{"compound": "Y2FeCo3(10-10) slab", "space_group": "P63/mmc, no. 194", "system": "8.8 Å slab", "method": "DFT-r2SCAN", "vacuum work function [eV]": 2.8}
{"compound": "Sc4Cu2ZnAl", "space_group": "R-3m", "system": "(11-20) surface, 11.6 Å film", "method": "DFT-r2SCAN", "surface formation energy [J m-2]": 1.4}
{"compound": "TiAlN2", "space_group": "P3m1, no. 156", "method": "DFT-r2SCAN", "atomic volume [Å^3/atom]": 11}
{"compound": "RhNi5Cu6", "space_group": "P2/m", "system": "Al substituting for Ni (next to 8 Cu and 4 Ni), 1 in 10", "method": "DFT-PBEsol", "density of states within about 0.4 eV of the Fermi energy [states/eV per atom]": 1.274, "total spin magnetic moment of the cell [μ_B]": 0.000, "largest local spin magnetic moment μ_spin [μ_B]": 0.000}
{"compound": "Ti2PdZn(100) slab", "space_group": "I4/mmm, no. 139", "system": "5.8 Å slab", "method": "mBEEF", "vacuum work function [eV]": 4.0}
{"compound": "CaIrGa4", "space_group": "Pmma, no. 51", "system": "gallium-site germanium (next to 2 Ca, 8 Ga and 2 Ir), 1/16 substitution", "method": "DFT-r2SCAN", "cell parameter a [Å]": 7.875, "lattice parameter b [Å]": 4.031, "c-axis length [Å]": 6.903, "mean distance between the dopant and its 12 nearest neighbours [Å]": 2.931, "ΔV_atom/V_atom [%]": 0.029}
{"compound": "TaPt4", "space_group": "C2/m, no. 12", "system": "neutral tantalum vacancy, Pt-rich case, periodic cell with 30 atoms", "method": "DFT-r2SCAN", "formation energy E_f [eV]": 1.5}
{"compound": "Pd3Te4(10-11) slab", "space_group": "R-3m, no. 166", "system": "3.5 Å slab", "method": "DFT-PBEsol", "surface formation energy [J m-2]": 0.5}
{"compound": "W3Mo2S10", "space_group": "Cm, no. 8", "system": "2D sheet, number of layers: 1", "method": "r2SCAN+D3(BJ)-ATM", "VBM depth below vacuum [eV]": 6.0}
{"compound": "Hf4PdGa", "space_group": "P4/mcc, no. 124", "system": "palladium-site nickel, 1/4 substitution", "method": "DFT-PBEsol", "ΔE_sub [eV]": 0.4}
{"compound": "AgSnMnTe3", "system": "(001) slab, approximately 9 Å thick, indexed in the ordered unit cell, with S on the outermost Te sites", "method": "DFT-PBEsol", "theoretical energy band gap [eV]": 0.0}
{"compound": "MgAg2Cu", "space_group": "I4/mmm", "system": "(100) surface, 10.0 Å film", "method": "HSE03", "remark": "doubtful", "vacuum work function [eV]": 3.9}
{"compound": "Pb4SnSe5(110) slab", "space_group": "C2/m, no. 12", "system": "8.1 Å slab", "method": "DFT-PBEsol", "conduction band minimum below the vacuum level [eV]": 3.8}
{"compound": "Ti6AsPO", "space_group": "Cm, no. 8", "method": "WC", "density of states within about 0.4 eV of the Fermi energy [states/eV per atom]": 0.690, "excess enthalpy over a mechanical mixture of C2/m Ti6As2O and C2/m Ti6P2O [meV atom⁻¹]": 1.510}
{"compound": "IrNi2", "space_group": "I4/mmm, no. 139", "system": "nickel-site platinum, 1/18 substitution", "method": "optB86b-vdW", "remark": "doubtful: it includes the strain energy of another functional's geometry", "ΔE_sub [eV]": 0.0}
{"compound": "Ba6Sr8Ca(10-11) slab", "space_group": "R-3, no. 148", "system": "8.6 Å slab", "method": "sX-LDA", "theoretical energy band gap [eV]": 0.0}
{"compound": "CaMnF6(100) slab", "space_group": "C2/m, no. 12", "system": "7.8 Å slab", "method": "DFT-r2SCAN", "remark": "doubtful: the result may have an error that comes from the set-up or the analysis", "largest local spin magnetic moment μ_spin [μ_B]": 2.501}
{"compound": "theta-Al2Cu", "space_group": "I4/mcm", "system": "Ni substituting for Al, 25% Ni", "method": "DFT-r2SCAN", "remark": "doubtful: the cells may differ in a second way, such as a distortion that only some of them made, so their differences needn't come from the stated change", "cell parameter a [Å]": 5.987, "c-axis length [Å]": 4.849, "mean distance between the dopant and its 15 nearest neighbours [Å]": 3.008, "ΔV_atom/V_atom [%]": 0.419}
{"compound": "SrSc2O4", "space_group": "Fd-3m, no. 227", "system": "scandium-site mercury, 1/8 substitution", "method": "DFT-PBEsol", "total spin magnetic moment of the cell [μ_B]": 1, "largest local spin magnetic moment μ_spin [μ_B]": 0.213}
{"compound": "Sb4Se3Te3(100) slab", "space_group": "Immm, no. 71", "system": "8.5 Å slab", "method": "BLYP", "remark": "doubtful: it includes the strain energy of another functional's geometry", "surface formation energy [J m-2]": 0.0}
{"compound": "La8Bi2As3PTe2", "space_group": "C2/m, no. 12", "method": "DFT-r2SCAN", "formation energy [eV atom⁻¹]": -1.7}
{"compound": "Ti6Ga2C", "space_group": "P4/mmm, no. 123", "system": "neutral carbon self-interstitial, 36-atom host supercell", "method": "DFT-r2SCAN", "density of states within about 0.4 eV of the Fermi energy [states/eV per atom]": 0.821}
{"compound": "Cd5S3SeTe", "space_group": "Imm2", "system": "(010) surface, 6.4 Å film", "method": "HISS", "theoretical minimum direct band gap [eV]": 2.223}
{"compound": "CaFeNiSi2", "space_group": "I-4m2", "method": "PET-OMat-S (machine-learned potential)", "softest optical mode frequency at q = 0 (negative if unstable) [cm-1]": 204.9}
{"compound": "Ti4NbRu5", "space_group": "P4/mmm", "system": "(110) surface, 4.3 Å film", "method": "DFT-PBEsol", "vacuum work function [eV]": 4.5}
{"compound": "Ba2ZnAsSb(010) slab", "space_group": "P21/m, no. 11", "system": "11.5 Å slab", "method": "vdW-DF3-opt2", "remark": "doubtful: it includes the strain energy of another functional's geometry", "surface formation energy [J m-2]": 0.7}
{"compound": "Ta2Mo3S10", "system": "neutral sulfur-on-molybdenum antisite (site 3 of 3) in a sheet, 30-atom host supercell", "method": "HISS+SOC", "remark": "doubtful: this k-mesh is coarse for a metal", "vacuum work function [eV]": 6.2}
{"compound": "MgLa2Zn(110) slab", "space_group": "Fm-3m, no. 225", "system": "10.7 Å slab", "method": "DFT-PBEsol", "density of states within about 0.2 eV of the Fermi energy [states/eV per atom]": 1.014}
{"compound": "YbBr2", "space_group": "Pbcn", "system": "(110) surface, 10.1 Å film", "method": "DFT-r2SCAN", "surface formation energy [J m-2]": 0.2}
{"compound": "Cu2In2Sb", "space_group": "C2/m, no. 12", "method": "TASK", "density of states within about 0.2 eV of the Fermi energy [states/eV per atom]": 0.286}
{"compound": "rhombohedral CrCl3", "space_group": "R-3", "method": "DFT-HSE06", "theoretical energy band gap [eV]": 3.8, "experiment": "optical gap = 1.76 eV (single crystal, low-temperature absorbance)"}
{"compound": "Ba4Mg3Cd", "space_group": "Im-3m, no. 229", "method": "PET-OMat-S (machine-learned potential)", "compression modulus [GPa]": 15}